First-principles data

[DFT-PBEsol] MgNaHBr2 (Pmmm): distance from hydrogen to the furthest atom in its first coordination sphere = 1.855 Å
[DFT (LDA)] TaCu (P4/nmm): calculated electronic band gap = 0.00 eV
[AM05] B19 PdTi: ΔE_f = -0.55 eV per atom
[DFT (r2SCAN)] Sn5GeSi2 (Cm): mean first-shell distance ⟨R⟩ for the Sn site = 2.699 Å
[MACE-MPA-0 (machine-learned potential)] TiSiO4 (P321) (remark: without LO-TO splitting): highest phonon wavenumber at q = 0 (without LO–TO splitting) = 1123 cm^-1
[PET-OMat-S+D3(BJ) (machine-learned potential)] SnHfSe2S2, nanosheet, +0.8% uniaxial strain in its plane, at right angles to a shortest lattice vector: strain energy per atom = 0.430 meV/atom, σ_2D (uniaxial, tensile positive) = 0.423 N/m
[DFT-PBE] PdTiGe (P-62m): near-Fermi-level density of states (DOS, window half-width ≈ 0.2 eV) = 0.486 states/eV per atom
[DFT-PBEsol] wurtzite CdSe (P6_3mc): atomic volume = 28.2 Å3/atom; vs observed: volume 28.05 Å³/atom (diffraction)
[DFT-PBE] In2GaSb2As (P3m1): near-Fermi-level density of states (DOS, window half-width ≈ 0.2 eV) = 0.107 states/eV per atom
[r2SCAN+D3(BJ)] MoWSe2Te2 (P-6m2) (remark: without LO-TO splitting): highest phonon wavenumber at q = 0 (without LO–TO splitting) = 342 cm^-1
[DFT-PBEsol] GaMo2C MAX phase, +2.4% biaxial strain in the (0001) plane: atomic volume = 13.3 Å3/atom
[r2SCAN+SOC] Mo2GaLiO8 (P-1), -3.6% biaxial strain in the (010) plane, other dimensions held: calculated electronic band gap = 3.56 eV
[DFT (r2SCAN)] Ni6CoMn (P4/mmm): net spin moment = 1.21 μB/atom
[mBJ] HfGeSi2O8 (I-4m2): harmonic mean of the directional hole effective masses = 2.672 mₑ
[PET-OMat-S (machine-learned potential)] Ti6CN5 (C2/m), +3% biaxial strain in the (001) plane: atomic volume = 10.1 Å3/atom
[DFT-PBE] Al2GaAs3 (P3m1): harmonic mean of the directional hole effective masses = 0.182 mₑ
[DFT-PBEsol] GaYN2 (P3m1), -2.4% biaxial strain in the (0001) plane: a-axis lattice constant = 3.435 Å, unit-cell edge length c = 5.593 Å, theoretical density = 5.421 g cm⁻³, mean nearest-neighbor separation = 2.010 Å, minimum distance from Y to its nearest neighbors = 2.145 Å, distance from yttrium to the furthest atom in its first coordination sphere = 2.306 Å
[HSE06@PBE] HgCdBr4, nanosheet, +0.8% uniaxial strain in its plane, at right angles to a shortest lattice vector: calculated electronic band gap = 3.24 eV
[DFT-PBE] AgLiB2Si2 (P-3m1), at 6 GPa: atomic volume = 12.6 Å3/atom
[SevenNet-0 (machine-learned potential)] ZnY4As4O (P-43m): B_0 = 60 GPa
[HSE06@PBE] PbSi4C5 (I-4): calculated electronic band gap = 2.77 eV
[PBE+D3] ZnCdTe2 (R3m), -1.2% biaxial strain in the (0001) plane: atomic volume = 31.3 Å3/atom
[DFT-PBEsol] MgSc2O4 (R3m) (remark: without LO-TO splitting): highest phonon wavenumber at q = 0 (without LO–TO splitting) = 650 cm^-1
[DFT (LDA)] CdMnS2 (P3m1) (remark: not the ground state): net spin moment = 1.25 μB/atom
[DFT-PBEsol] InZnNiSb (P3m1), +0.5% biaxial strain in the (0001) plane: near-Fermi-level density of states (DOS, window half-width ≈ 0.2 eV) = 0.398 states/eV per atom, mean magnitude of the group velocity on the Fermi surface = 7.639 10⁵ m/s, strain energy per atom = 0.599 meV/atom, average in-plane stress (tensile positive) = 0.845 GPa
[DFT-PBE] NiCrSe2 (P-3m1), at 2.5 GPa: near-Fermi-level density of states (DOS, window half-width ≈ 0.2 eV) = 0.587 states/eV per atom, mean magnitude of the group velocity on the Fermi surface = 3.204 10⁵ m/s, spin polarisation in the vicinity of the Fermi level = 54.71 %, largest local spin magnetic moment μ_spin = 2.737 Bohr magnetons
[GFN1-xTB (tight binding)] BN (Fmm2): atomic volume = 9.3 Å3/atom; vs observed: BN (F-43m): volume 5.91 Å³/atom (diffraction)
[DFT-PBE] InGaZnO4 (R3m), +0.8% biaxial strain in the (0001) plane: atomic volume = 12.3 Å3/atom
[hybrid DFT (HSE06)] Ni3SeO6 (R3) (remark: not the ground state): largest local spin magnetic moment μ_spin = 1.697 Bohr magnetons
[DFT-PBE] W2SeTe3 (P3m1), -2.4% biaxial strain in the (0001) plane: calculated electronic band gap = 0.61 eV
[DFT-PBE] Cs2NaBiI6 (Fm-3m), -1.5% biaxial strain in the (111) plane: calculated lowest direct band-gap energy E_dir = 2.328 eV
[PET-OMAD-S (machine-learned potential)] Nb3TiSi2C6 (P3m1) (remark: without LO-TO splitting): highest phonon wavenumber at q = 0 (without LO–TO splitting) = 788 cm^-1